compound & symmetry & functional & remark & result & experiment \\
\hline
GeO$_5$S & C2/c & HSE06 & - & calculated least direct gap 5.68 eV & - \\
PoO(TeO3) & P212121 & HSE06 & - & calculated least direct gap 3.36 eV & - \\
SnCdLi$_2$S$_4$ & C2/m & HSE06+D3 & - & calculated least direct gap 2.57 eV; calculated band gap with spin-orbit coupling 2.57 eV; density 3.48 g/cm³; energy above competing phases 71 meV/atom & SnCdLi2S4 (Pmn21): band gap = 3.26 eV (powder, diffuse reflectance); SnCdLi2S4 (orthorhombic, Pmn21): band gap = 3.26 eV \\
NdAlO3 & R-3c & HSE06 & 4f levels left out & calculated least direct gap 5.84 eV; calculated band gap with spin-orbit coupling 5.78 eV & - \\
CuC$_2$NH$_2$Br & P-1 & HSE06 & - & calculated least direct gap 2.41 eV & - \\
InScBa$_2$Te$_5$ & Cmc2$_1$ & HSE06 & - & calculated least direct gap 1.50 eV; calculated band gap with spin-orbit coupling 1.23 eV & - \\
bytízite (Cu$_3$SbSe$_3$) & - & HSE06+D3 & - & calculated least direct gap 1.67 eV; calculated band gap with spin-orbit coupling 1.32 eV; density 6.65 g/cm³; energy above competing phases 5 meV/atom & band gap = 0.95 eV (powder, 295 K, optical absorption edge) \\
Be$_3$SiPS$_2$Cl$_3$ & I2$_1$2$_1$2$_1$ & HSE06 & - & calculated least direct gap 4.35 eV & - \\
LiAsTeO$_6$ & P321 & HSE06 & - & calculated least direct gap 3.76 eV; calculated band gap with spin-orbit coupling 3.65 eV & - \\
CaLiK$_3$Cl$_6$ & R-3c & HSE06 & - & calculated least direct gap 6.79 eV & - \\
BiCa$_2$Br & I4$_1$/amd & HSE06 & - & calculated least direct gap 1.65 eV & - \\
Ba2P7Br & P21/m & HSE06 & - & calculated least direct gap 2.65 eV & - \\